DFT results

tetragonal ordered Mg0.5Zn0.5BeSe2 in I-42m, tetragonal | r²SCANh | calculated band gap Eg: 3.79 eV
triclinic Mn4NBr5 in P1, triclinic | r²SCAN+U+rVV10 | net spin moment: 0.50 μB/atom
monoclinic Ca3Ga2P4 in C2/c, monoclinic | r2SCAN | calculated band gap Eg: 1.31 eV
h-FeScO3 | r²SCAN+U | theoretical density: 4.44 g cm⁻³ | energy relative to competing phases: 23 meV atom⁻¹
triclinic ordered Hf0.75Zr0.25O2 in P1, triclinic | r2SCAN | volume: 11.2 A^3/atom
hexagonal LiVCl3 in P6322, hexagonal | r²SCAN+U | net spin moment: 0.00 μB/atom
orthorhombic CsFeS2 in Immm, orthorhombic | r²SCAN+rVV10 | volume: 28.3 A^3/atom [experiment: volume = 28.79 Å³/atom (diffraction)]
orthorhombic Li2MnBr4 in Cmmm, orthorhombic | HSE06 | decrease in HSE06 Eg on switching to the FM configuration: 0.46 eV | Eg (HSE06, FM): 4.35 eV
monoclinic MnHAsO4 in P21/m, monoclinic | r²SCAN+U | formation energy from the elements: -1.50 eV atom⁻¹ [experiment: MnHAsO4 (phase not stated): formation enthalpy = -1102.5 kJ/mol (single crystal, 298.15 K)]
tetragonal Mn2Fe2Al in I4/mmm, tetragonal | r2SCAN | net spin moment: 0.00 μB/atom
cubic KNiCrF6 in F-43m, cubic, transition: Curie | r²SCAN fit to orders | Weiss constant from a fit to ordered spin states: 164 K | magnon band width W_mag (fit to spin configurations): 77 meV | Dsw (energy-mapping method): 78 meV Å²
tetragonal CuAlGeSe4 in I-4, tetragonal | r²SCANh | volume: 23.3 A^3/atom
Al in Fm-3m | PBE | theoretical density: 2.72 g cm⁻³ | energy relative to competing phases: 1 meV atom⁻¹ | cohesive energy: 3.43 eV atom⁻¹ | electronic DOS g(EF): 0.40 per eV per atom [experiment: density = 2.699 g/cm³ (nominal density), cohesive energy = 3.34 eV per atom (0 K)]
tetragonal PbHfO4 in I41/a, tetragonal | HSE06+D3 | volume: 11.7 A^3/atom
tetragonal Cs2ZnSnTe4 in I-42m, tetragonal | HSE06 | calculated Eg^dir: 2.10 eV
cubic Li2PdBi in F-43m, cubic | PBE | volume: 17.8 A^3/atom
tetragonal CrTiO4 in I41/a, tetragonal | r²SCAN+U | formation energy from the elements: -2.64 eV atom⁻¹
hexagonal Co7Ge in P-6m2, hexagonal | r2SCAN | net spin moment: 1.48 μB/atom
KMgCrF6 in R3m | r²SCAN+U | formation energy from the elements: -3.33 eV atom⁻¹
FeAlBO4 in Pnma | r²SCAN+U | net spin moment: 0.00 μB/atom
monoclinic Ga2CrS2Cl2 in Cm, monoclinic | r2SCAN | calculated band gap Eg: 1.15 eV
orthorhombic La4O4Se3 in Amm2, orthorhombic | an optimally tuned hybrid with spin-orbit coupling | calculated band gap Eg: 2.51 eV [experiment: band gap = 1.9 eV (powder, diffuse reflectance)]
tetragonal EuIrSi3 in I4mm, tetragonal | PBE | theoretical density: 8.00 g cm⁻³ | energy relative to competing phases: -54 meV atom⁻¹ | cohesive energy: 5.33 eV atom⁻¹ | electronic DOS g(EF): 0.52 per eV per atom
Ca3MgSn2 in I-42d | r2SCAN | volume: 33.1 A^3/atom
Li3SCl in R3m | HSE06 | calculated band gap Eg: 4.68 eV
hexagonal RbNa2Be3Sb3 in P-62m, hexagonal | HSEsol | formation energy from the elements: -0.23 eV atom⁻¹
cubic TmPt2 in Fd-3m, cubic | PBE | bulk modulus K: 169 GPa
tetragonal Li10Cu2O7 in I-4m2, tetragonal | r2SCAN | formation energy from the elements: -1.68 eV atom⁻¹
Ti3Ni4Sb4 in I-42m | PBE | net spin moment: 0.00 μB/atom
tetragonal PaCAs in P4/nmm, tetragonal | r2SCAN | theoretical density: 10.33 g cm⁻³ | energy relative to competing phases: 336 meV atom⁻¹ | cohesive energy: 6.09 eV atom⁻¹ | electronic DOS g(EF): 0.23 per eV per atom
BaCrSe2 in Pnma | PBE | formation energy from the elements: -1.18 eV atom⁻¹
cubic NiGa in P213, cubic | r2SCAN | formation energy from the elements: -0.40 eV atom⁻¹ [experiment: NiGa (Pm-3m): formation enthalpy = -89.81 kJ/mol (powder, 298 K, direct synthesis calorimetry)]